According to GGA-PBEsol, Cd replacing Ag in Mg4PdAg2 (R-3m) (1 out of 8) has a N(E) within ~0.4 eV of EF of 0.320 states/eV per atom. At the r²SCAN level, chalcopyrite ZnGeP2 (I-42d) shows an atomic volume of 19.9 Å³ per atom. As measured, it has a volume of 20.05 Å³/atom (diffraction). At the GGA-PBEsol level, the (110) surface of MgScIrNi (F-43m) (8.8 Å film) shows a surface energy per unit area of 1.66 J/m2. At the HSE level, Ge substituting for C (site 4 of 8) in Ta4MoSi3C8 (P3m1) (1 in 24) (remark: doubtful: it includes the strain energy of another functional's geometry) shows an energy of substitution of 0.07 eV. At the r2SCAN+rVV10 level, TiVC (I-4m2) shows a N(E) within ~0.2 eV of EF of 0.536 states/eV per atom. At the HSE level, a neutral Ga vacancy (next to 1 Ga and 1 Pd) in Sr3PdGa3 (P-1) (vs. pure elements, 28 atoms/cell) (remark: doubtful: it includes the strain energy of another functional's geometry) shows a defect formation energy of 0.98 eV. According to r²SCAN, the (010) surface of Ta5Ru (Cmmm) (6.8 Å film) has a surface energy per unit area of 2.92 J/m2. At the GGA-PBEsol level, RuPt4Pd (P4/mmm) shows a bulk modulus of 282 GPa. According to mBEEF, Si replacing In in InAl4P5 (Cm) (1 out of 5) has a calculated maximum gap around the Fermi energy of 2.083 eV and a calculated electronic gap between occupied and empty levels of 0.000 eV. According to r²SCAN, Pd replacing Pt in Pt3Bi2Se2 (I213) (1 out of 12) has an energy of substitution of -0.14 eV. At the DD-RSH-CAM+SOC level, a neutral As antisite on the Al site (site 1 of 3) in Ga2Al3As4Sb (Imm2) (cell size N_atoms = 30) shows a calculated maximum gap around the Fermi energy of 0.479 eV and a calculated electronic gap between occupied and empty levels of 0.479 eV. According to GGA-PBEsol, K8BC7 (P2) (far configuration) has a net spin magnetization integrated over the cell of 2 Bohr magnetons, a largest single-site spin moment (m_max) of 0.174 Bohr magnetons and a pairwise interaction energy ΔE_int (positive = repulsive) of 0.002 eV. At the GGA-PBEsol level, Zn substituting for Al (site 2 of 2) in InAlO3 (R3) (1 in 8) shows a calculated maximum gap around the Fermi energy of 2.234 eV and a calculated electronic gap between occupied and empty levels of 0.000 eV. At the r²SCAN level, Be4B (1 0 0) (P4/nmm) (5.0 Å thick film) shows a surface energy per unit area of 2.18 J/m2. According to HSE12s+SOC, FrLiPo (P4/nmm) has a calculated minimum vertical band gap of 1.146 eV and a hole effective mass (harmonic mean over directions) of 0.439 m0. According to r2SCAN+D3(BJ), InGa2BP4 (Pm) (remark: doubtful: it includes the strain energy of another functional's geometry) has a ΔH_mix relative to Ga3BP4 (Pmm2) and In3BP4 (Pmm2) of 26.27 meV/atom. According to r²SCAN, neutral H at an interstitial site in In7P3As4 (Imm2) (vs. pure elements, 28 atoms/cell) (remark: doubtful) has a defect formation energy of 1.65 eV. At the PET-OMAD-S+D3(BJ) (machine-learned potential) level, Ag2Al2STe3 (P1) shows an atomic volume of 25.9 Å³ per atom. At the rev-vdW-DF2 level, vanadium replacing W in TaWS4 (P-6m2) (1 out of 4) shows a N(E) within ~0.4 eV of EF of 0.477 states/eV per atom. At the EAM (force field) level, Ni2Cu2Al3 (11-20) (R3m) (5.4 Å thick film) shows a surface energy per unit area of 1.42 J/m2. According to r2SCAN+D3(BJ), a sheet of NbSe2I2 (C2/m) (1-layer-thick film) has a formation energy from the elements of -0.75 eV/atom. According to r2SCAN+rVV10, a neutral Mo vacancy in MoMnGaC (P63mc) (32-atom cell, from the pure elements) has a defect formation energy of 1.87 eV. According to LDA, InPd4Sb3 (Imm2) has a N(E) within ~0.4 eV of EF of 0.460 states/eV per atom. At the GGA-PBEsol level, Lu3ScNi2Ga2 (I4mm) shows an atomic volume of 18.3 Å³ per atom.